Q: What does PBEsol give for 3C-carborundum(110) surface in F-43m (10.8 Å film with H-terminated surfaces)?
A: The excess energy per unit surface area vs. the bulk and free H$_{2}$ molecules is -0.031 J/m².

Q: What does MACE-MPA-0 (machine-learned potential) give for Hf$_{2}$CoAuSn$_{2}$ in R3m?
A: The average volume per atom is 20.7 A^3/atom.

Task: estimate the LDA result for a (11-20) slab of AlTiO3 in R3c (d_slab = 7.4 Å).
Answer: electronic density of states near the Fermi level (within about 0.2 eV) 0.432 states/eV per atom, electron spin polarization in an energy window around E$_{F}$ 90.29 % and maximum spin magnetic moment on a single atom 0.718 μ_B

Task: estimate the PW91 result for zirconium titanate(110) surface in C2/m (d$_{slab}$ = 7.3 Å) (remark: doubtful: it includes the strain energy of another functional's geometry).
Answer: surface energy γ 0.57 J/m²

Task: estimate the PET-OMat-S (machine-learned potential) result for body-centered tetragonal indium metal.
Answer: average volume per atom 27.5 A^3/atom
Measurements on it find a volume of 25.49 Å³/atom (diffraction).

Task: estimate the PBE result for a (110) thin film of InLiO (roughly 9 angstroms thick, using the ordered phase's crystallographic axes).
Answer: E$_{vac}$ − E$_{F}$ 4.11 eV

Q: What does PBE+D3(BJ) give for zinc-blende SnGe(110) surface (6.5 Å film with H-terminated surfaces)?
A: The VBM depth below vacuum is 4.59 eV.

Q: What does PBE give for the (100) surface of HgTeWO6 in P-421m (10.6 Å film)?
A: The electron affinity (EA) is 5.13 eV.

Task: estimate the PBEsol result for a neutral nickel antisite on the cobalt site in HfCoNiSi$_{2}$ in I-4m2 (25-atom supercell).
Answer: electronic density of states near the Fermi level (within about 0.4 eV) 0.628 states/eV per atom, electron spin polarization in an energy window around E$_{F}$ -0.90 %, total magnetization of the cell 1.589 μ_B and maximum spin magnetic moment on a single atom 0.246 μ_B

Q: What does HSE06 give for a neutral Ga vacancy (site 1 of 2) in GaAlAs2 in P1 (32-atom cell)?
A: The computed widest DOS gap near the Fermi level E$_{F}$ is 1.211 eV, the computed electronic gap between occupied and empty levels is 0.052 eV, the total magnetization of the cell is 2.999 μ_B and the maximum spin magnetic moment on a single atom is 0.309 μ_B.

Q: What does r2SCAN give for Ga$_{2}$Al$_{2}$SiGeO$_{10}$ in P1?
A: The ΔH$_{f}$ is -2.58 eV atom⁻¹.

Task: estimate the PBE result for a neutral germanium-site vacancy (next to 1 Si and 3 Sn) in SnSiGe$_{2}$ in R3m (28-atom supercell).
Answer: electronic density of states near the Fermi level (within about 0.4 eV) 0.216 states/eV per atom

Q: What does r2SCAN give for a (001) film of SiO2 (about 9 Å thick, with Se for the outermost O)?
A: The computed band-gap energy is 2.83 eV.

Task: estimate the PBEsol result for a neutral iridium-site vacancy in RuIrO$_{4}$ in Cmmm (in-plane biaxial strain of -1.5%, (100)-oriented ({110} in the tetragonal setting), supercell size 24 atoms).
Answer: electronic density of states near the Fermi level (within about 0.4 eV) 0.546 states/eV per atom

Q: What does PET-MAD-S 1.6 (machine-learned potential) give for ZrRuV in P-62m?
A: The average volume per atom is 16.8 A^3/atom.

Q: What does LDA give for an atomically thin sheet of boric oxide in R-3c (4-layer stack)?
A: The conduction-band effective mass is 0.54 m_e.